the cesium sodium mercury phosphide Cs<sub>2</sub>Na<sub>2</sub>HgP<sub>2</sub> (R-3m) was studied in BLYP+D3(BJ) (remark: without LO-TO splitting), where its highest-frequency Γ mode without LO–TO splitting equals 329 cm⁻¹.
CaHf<sub>2</sub>Pt<sub>3</sub> intermetallic (P4/mmm) was studied in MACE-MPA-0 (machine-learned potential) (remark: without LO-TO splitting), where its highest-frequency Γ mode without LO–TO splitting equals 159 cm⁻¹.
Within DFT-r2SCAN, CuV2O6 (P-1) (remark: without LO-TO splitting) is found to have a highest-frequency Γ mode without LO–TO splitting of 960 cm⁻¹.
Within PET-OMAD-S (machine-learned potential), TiSiC<sub>2</sub> (P-4m2) (remark: without LO-TO splitting) is found to have a highest-frequency Γ mode without LO–TO splitting of 747 cm⁻¹.
the cadmium oxide CdO (I4/m) was studied in DFT-r2SCAN (remark: without LO-TO splitting), where its highest-frequency Γ mode without LO–TO splitting equals 555 cm⁻¹. When CdO (rocksalt, Fm-3m) is measured, the highest zone-centre phonon is 262 cm⁻¹ (infrared measurements).
Sc2SnSe (R-3m) (on the lattice of Sc2GeSe) was studied in DFT-HSE06 (remark: without LO-TO splitting), where its highest-frequency Γ mode without LO–TO splitting equals 280 cm⁻¹.
the lithium silver iodide LiAg<sub>3</sub>I<sub>4</sub> (I-42m) was studied in DFT-PBEsol (remark: without LO-TO splitting), where its highest-frequency Γ mode without LO–TO splitting equals 279 cm⁻¹.
the silver platinum arsenide AgPtAs (F-43m) was studied in DFT-r2SCAN (remark: without LO-TO splitting), where its highest-frequency Γ mode without LO–TO splitting equals 166 cm⁻¹.